Simulation summary

sX-LDA run on orthorhombic Rb2PdCl3I(1 1 0) slab in Amm2, slab thickness = 6.2 Å finished: theoretical smallest direct gap = 2.396 eV
HISS+SOC run on triclinic ordered MgPbSe1.5Te0.5(0 1 0) slab in P1, slab thickness = 10.4 Å (remark: doubtful: the cell's symmetry or starting geometry may have kept it from a lower structure) finished: theoretical smallest direct gap = 1.225 eV
HSE06+D3 run on monoclinic LiZnCl3 in C2/m finished: theoretical smallest direct gap = 5.939 eV
HSE06 run on monoclinic AcCN2F(0 1 0) slab in P21/m, slab thickness = 8.2 Å finished: theoretical smallest direct gap = 4.701 eV
r²SCAN run on monoclinic PdAgO2(1 0 0) slab in C2/m, slab thickness = 11.5 Å finished: theoretical smallest direct gap = 0.612 eV
r²SCAN run on trigonal MgAcReO6(11-20) slab in P312, slab thickness = 5.2 Å finished: theoretical smallest direct gap = 1.880 eV
N12-SX run on FeAsTe in P21/c, (100) surface, 11.2 Å film finished: theoretical smallest direct gap = 1.655 eV
HSE06@PBE run on PbCdSTe in R3m, (11-20) surface, 6.3 Å film finished: theoretical smallest direct gap = 2.660 eV
HSE06 run on monoclinic Tl2Cu2HfS4(0 1 0) slab in C2/m, slab thickness = 3.7 Å finished: theoretical smallest direct gap = 1.699 eV
r²SCAN+D3(BJ)+SOC run on monoclinic ordered Ba0.75Sr0.25(1 0 0) slab in C2/m, slab thickness = 6.1 Å (remark: doubtful: the gap is so narrow that the bands may be crossed or inverted) finished: theoretical smallest direct gap = 0.025 eV
r²SCAN run on AgCl, thin (001)-oriented layer, thickness: approx. 8 Å finished: theoretical smallest direct gap = 3.095 eV
r²SCAN run on tetragonal Na2CdTiO4 in I-4 finished: theoretical smallest direct gap = 3.791 eV
HISS run on orthorhombic ordered InSe0.5S0.5 in Imm2, two-dimensional crystal, 2-layer-thick film finished: theoretical smallest direct gap = 2.418 eV, hole mass (harmonic mean over directions) = 4.891 m_e
PBEsol run on orthorhombic Y2BiSbO8(0 1 0) slab in Cmmm, slab thickness = 3.6 Å finished: theoretical smallest direct gap = 0.740 eV
LDA run on Cd4ZnS5, (010) film, about 10 Å thick ({110} on the underlying cubic axes), with Se for the outermost S finished: theoretical smallest direct gap = 1.261 eV
HSE06 run on monoclinic CuI2Br(0 0 1) slab in P21/m, slab thickness = 10.3 Å finished: theoretical smallest direct gap = 0.797 eV
r²SCAN run on monoclinic Sr5CaO6(0 1 0) slab in C2/m, slab thickness = 5.4 Å finished: theoretical smallest direct gap = 1.449 eV
HSEsol run on monoclinic ordered W0.5Mo0.5O3 in Pm, two-dimensional crystal, layer number N = 1 finished: theoretical smallest direct gap = 3.458 eV
HSE06 run on tetragonal MgTl2SiTe4(1 0 0) slab in I-42m, slab thickness = 8.3 Å finished: theoretical smallest direct gap = 1.580 eV
vdW-DF-cx run on Li2TeCl6 in P-31m, sheet, 3 layers finished: theoretical smallest direct gap = 2.902 eV
HSE06 run on monoclinic ordered In0.2Ga0.6Al0.2Sb in Cm finished: theoretical smallest direct gap = 0.796 eV
HISS run on tetragonal ordered InP0.4As0.6(1 0 0) slab in I-4m2, slab thickness = 6.4 Å finished: theoretical smallest direct gap = 1.756 eV [expt.: InP0.4As0.6 (alloy, F-43m): band gap = 0.79 eV (film, 77 K, photoluminescence)]
HSE06 run on rhombohedral ordered CdS0.8Se0.2(11-20) slab in R-3m, slab thickness = 7.7 Å finished: theoretical smallest direct gap = 1.089 eV
HSE03 run on monoclinic ordered Ga0.2Al0.8P0.4Sb0.6(0 1 0) slab in Cm, slab thickness = 6.2 Å finished: theoretical smallest direct gap = 0.837 eV